Mo (space group Im-3m) (at 9 GPa) was studied in DFT (PBEsol), where its volume equals 14.9 A^3/atom. Experimentally, Mo (Im-3m) at ambient pressure has a volume of 15.58 Å³/atom (diffraction). Within DFT (PBE), Fe3InO6 (space group R3) is found to have a volume of 10.9 A^3/atom. Within DFT (PBE), Ta2Mo4CN5 (space group P3m1) (biaxially strained by +2% in the (0001) plane) is found to have a volume of 10.8 A^3/atom. Within DFT-LDA, GeSi9 (space group I-4m2) is found to have a volume of 19.8 A^3/atom. Within DFT (PBE), Ti3Bi (space group P63/mmc) (biaxially strained by -1% in the (0001) plane) is found to have a volume of 18.6 A^3/atom. HfHg2 (space group Fd-3m) was studied in PET-OMat-S (machine-learned potential), where its volume equals 21.8 A^3/atom. BiBr3 (space group P6322) (-3% biaxial strain in the (0001) plane) was studied in PET-OMat-S+D3(BJ) (machine-learned potential), where its volume equals 32.6 A^3/atom. Experiment gives unstrained BiBr3 (C2/m) a volume of 36.37 Å³/atom (diffraction). Within PET-OMat-S (machine-learned potential), Pd2CoNiGe2 (space group P-6m2) is found to have a volume of 13.5 A^3/atom. Within PET-OMat-S (machine-learned potential), Na2FeCoAs2 (space group P-4m2) is found to have a volume of 17.8 A^3/atom. Mo3ReS4Se4 (space group P3m1) (at 2 gigapascals) was studied in PBE+D3(BJ), where its volume equals 17.7 A^3/atom. Within r2SCAN meta-GGA, Ba2CuTeSe6 (space group I4/m) (at 1 gigapascals) is found to have a volume of 28.1 A^3/atom. FeNiTi2O6 (space group R3) was studied in DFT (PBE), where its volume equals 10.4 A^3/atom. Ge5Si7 (space group Cm) was studied in MACE-MPA-0 (machine-learned potential), where its volume equals 21.5 A^3/atom. Within PET-OMAD-S (machine-learned potential), ZnCuRh4O8 (space group F-43m) (biaxially strained by -3.6% in the (111) plane) is found to have a volume of 10.6 A^3/atom. Within DFT (PBE), Ta2MoS8 (space group Cmmm) is found to have a volume of 25.6 A^3/atom. Pt3Bi2 (space group P-3m1) was studied in DFT (PBEsol), where its volume equals 22.5 A^3/atom. Within r2SCAN meta-GGA, Sc5GaN6 (space group C2/m) is found to have a volume of 11.1 A^3/atom. Within MACE-MPA-0+D3(BJ) (machine-learned potential), SiSe2 (space group I-42d) is found to have a volume of 25.5 A^3/atom. Experimentally, SiSe2 (Ibam) has a volume of 28.28 Å³/atom (diffraction). Within DFT (PBE), W2MoCrN4 (space group Cm) (biaxially strained by +1.5% in the (100) plane) (remark: doubtful) is found to have a volume of 10.0 A^3/atom. Within DFT (PBE), Hf4PtSi3 (space group Pm) is found to have a volume of 17.9 A^3/atom. Al3P2As (space group P3m1) was studied in DFT (PBEsol), where its volume equals 21.3 A^3/atom. cubic sodium tungsten bronze (NaWO3) was studied in r2SCAN meta-GGA, where its volume equals 11.7 A^3/atom. When it is measured, the volume is 11.41 Å³/atom (diffraction). Within DFT (PBEsol), Sn3GeSi2N8 (space group Imm2) (biaxially strained by -1.6% in the (010) plane) is found to have a volume of 10.7 A^3/atom. SiCu3 (space group Pm-3m) was studied in DFT-LDA, where its volume equals 11.2 A^3/atom.